With r2SCAN, of the electrons alone, at long wavelengths, we obtain for BaPb3S4 (space group R-3m) an index of refraction of 3.036 and a birefringence of 0.237.

With r2SCAN, of the electrons alone, at long wavelengths, we obtain for MgZrCl6 (space group Fm-3m) an index of refraction of 1.710 and a birefringence of 0.000.

With r2SCAN, of the electrons alone, at long wavelengths, we obtain for CsN2O6Tl (space group P-6m2) an index of refraction of 1.584 and a birefringence of 0.206.

Calculations on CuTe3TlZr (space group P21/m) with r2SCAN, of the electrons alone, at long wavelengths yield an index of refraction of 3.653 and a birefringence of 0.766.

With r2SCAN, of the electrons alone, at long wavelengths, we obtain for ScGa(CN2)3 (space group P-6c2) an index of refraction of 2.024 and a birefringence of 0.758.

With r2SCAN, of the electrons alone, at long wavelengths, we obtain for Li4SrGe2O7 (space group Cc) an index of refraction of 1.715 and a birefringence of 0.033.

Calculations on O3STi2 (space group C2) with PBEsol, of the electrons alone, at long wavelengths yield an index of refraction of 2.901 and a birefringence of 0.788.

Calculations on Na3O4Ta (space group C2/m) with r2SCAN, of the electrons alone, at long wavelengths yield an index of refraction of 1.639 and a birefringence of 0.073.

Calculations on Li2HfO3 (space group C2/c) with r2SCAN, of the electrons alone yield an index of refraction of 1.928 and a birefringence of 0.127.

Calculations on Nd2WO6 (space group P212121) with r2SCAN, of the electrons alone, at long wavelengths yield an index of refraction of 2.088 and a birefringence of 0.034.

Calculations on CSY2 (space group R-3m) with r2SCAN, of the electrons alone, at long wavelengths yield an index of refraction of 3.848 and a birefringence of 0.556.

With r2SCAN, of the electrons alone, at long wavelengths, we obtain for monoclinic O6SbScSr2 an index of refraction of 1.974 and a birefringence of 0.009.

With r2SCAN, of the electrons alone, at long wavelengths, we obtain for Cl4NaTl3 (space group Pm-3m) an index of refraction of 1.936 and a birefringence of 0.000.

As measured, CNa2O3 (phase not stated) has a refractive index of 1.535 (single value). With r2SCAN, of the electrons alone, at long wavelengths, we obtain for CNa2O3 (space group C2/c) an index of refraction of 1.508 and a birefringence of 0.144.

Calculations on AlCoO8V2 (space group Cm) with r2SCAN, of the electrons alone, at long wavelengths yield an index of refraction of 2.624 and a birefringence of 0.442.

Calculations on Na3O4V (space group Pmn21) with r2SCAN, of the electrons alone, at long wavelengths yield an index of refraction of 1.597 and a birefringence of 0.020.

Calculations on LiAl(SO4)2 (space group C2/m) with r2SCAN, of the electrons alone, at long wavelengths yield an index of refraction of 1.583 and a birefringence of 0.029.

With r2SCAN, of the electrons alone, we obtain for FePTe (space group P21/c) an index of refraction of 4.517 and a birefringence of 0.289.

Calculations on N2Na2O5 (space group P1) with r2SCAN, of the electrons alone yield an index of refraction of 1.451 and a birefringence of 0.186.

Measurements on MgO4W (P2/c) find a refractive index of 2.0478 (at 633 nm, middle principal value, prism coupler). With r2SCAN, of the electrons alone, at long wavelengths, we obtain for MgO4W (space group I41/a) an index of refraction of 1.998 and a birefringence of 0.009.

In experiments on CaAl2O4 (P21/c), the refractive index is 1.643 (at 589 nm) and the size of the birefringence is 0.02 (single crystal, at 589 nm). Calculations on CaAl2O4 (space group P21) with r2SCAN, of the electrons alone, at long wavelengths yield an index of refraction of 1.665 and a birefringence of 0.014.

With PBEsol, of the electrons alone, at long wavelengths, we obtain for BiLaNb2O8 (space group C2) an index of refraction of 2.426 and a birefringence of 0.182.

Calculations on wurtzite BeS (space group P63mc) with r2SCAN, of the electrons alone, at long wavelengths yield an index of refraction of 2.223 and a birefringence of 0.023.

With r2SCAN, of the electrons alone, at long wavelengths, we obtain for Al3As2CuSe2 (space group P-4m2) an index of refraction of 2.757 and a birefringence of 0.035.